Calculated properties

PBE predicts that Hg1 N1 Sb1 Ti1 (P3m1, no. 156) (P = 6 GPa) has a volume of 21 Å³/atom.

PBE predicts that Hf1 Nb1 O4 (Pmmn, no. 59) ((001) in-plane biaxial strain of +1.5%) has a volume of 11 Å³/atom.

SevenNet-l3i5 (machine-learned potential) predicts that Mo3 Si8 Zr1 (C222, no. 21) has a volume of 14 Å³/atom.

PET-OMAD-S+D3(BJ) (machine-learned potential) predicts that trigonal elemental selenium (P3221, no. 154) (-1.5% strain applied along the [1-100] axis) has a volume of 22 Å³/atom. As measured, unstrained Se (P3121) has a volume of 27.26 Å³/atom (diffraction).

MS2 gives Li2TaSbO6 (P4/m) a volume of 11 Å³/atom.

r2SCAN+rVV10 gives Mo3 Te8 W1 (Pmm2, no. 25) ((010) in-plane biaxial strain of -2%) a volume of 25 Å³/atom.

PBE predicts that 2H-CuGaO2 (P63/mmc) has a volume of 12 Å³/atom. Experimentally, CuGaO2 (R-3m) has a volume of 11.32 Å³/atom (diffraction).

PBEsol predicts that Ge3 Ti5 (P63/mcm, no. 193) has a volume of 16 Å³/atom. Experimentally, it has a volume of 16.06 Å³/atom (diffraction).

PET-OMat-S (machine-learned potential) gives 4H-carborundum (P = 3 GPa) a volume of 10 Å³/atom. In the lab, SiC (R3m) at ambient pressure shows a volume of 10.36 Å³/atom (diffraction).

PBEsol gives NiAs-type AuSn a volume of 23 Å³/atom. When it is measured, the volume is 22.35 Å³/atom (diffraction).

r2SCAN+rVV10 gives GeC3 (Imm2) a volume of 9 Å³/atom.

MACE-MPA-0 (machine-learned potential) predicts that MgZn3S3Te (P3m1) (+3% uniaxial strain along [11-20]) has a volume of 23 Å³/atom.